Computed values

Formula & Space group & System & measured & Theory & Remark & Volume [Å³ per atom] \\
\hline
PbNa & R$\bar{3}$m & - & PbNa (I41/acd): volume 31.04 Å³/atom (diffraction) & optB88-vdW & - & 30.4 \\
MgZnO2 & Cmmm & -1.6% biaxial strain in the (001) plane & - & GGA-PBE & - & 12.6 \\
Ga$_{5}$As$_{3}$Sb$_{2}$ & R3m & -1% biaxial strain in the (0001) plane & - & SevenNet-0 (machine-learned potential) & - & 25.8 \\
GeSi$_{3}$C$_{4}$ & Pmm2 & -2% biaxial strain in the (001) plane & - & GFN1-xTB (tight binding) & doubtful: it relaxed to a cell whose proportions differ from the given one's by over 8% & 11.9 \\
TaTiAl2 & I4/mmm & - & - & WC & - & 16.0 \\
Ga$_{3}$InSb$_{4}$ & Pm & - & - & GGA-PBE & - & 31.6 \\
AcH$_{2}$ & Fm$\bar{3}$m & -2.25% uniaxial strain along [111] & - & SevenNet-l3i5 (machine-learned potential) & - & 17.0 \\
Ni$_{2}$PtFe & Pmmm & +2.4% biaxial strain in the (001) plane & - & EAM (force field) & - & 11.9 \\